In experiments on Ag3PS4 (Pmn21), the optical gap is 2.43 eV (at room temperature, by diffuse reflectance). Calculations on silver thiophosphate [Pmn21, #31] with r2SCAN meta-GGA yield a calculated VBM–CBM gap of 1.52 eV.
Calculations on bismuth scandate [R3c, #161] with HSE06 hybrid DFT yield a calculated minimum direct band gap of 4.30 eV.
With r2SCAN meta-GGA, we obtain for mullite-type Bi2Al4O9 a magnetic moment of 0.00 μB per atom.
As measured, SrPd5 (P6/mmm) has a volume of 18.66 Å³/atom (diffraction). With r2SCAN meta-GGA, we obtain for SrPd5 [P6/mmm, #191] a V/N of 18.6 Å3/atom.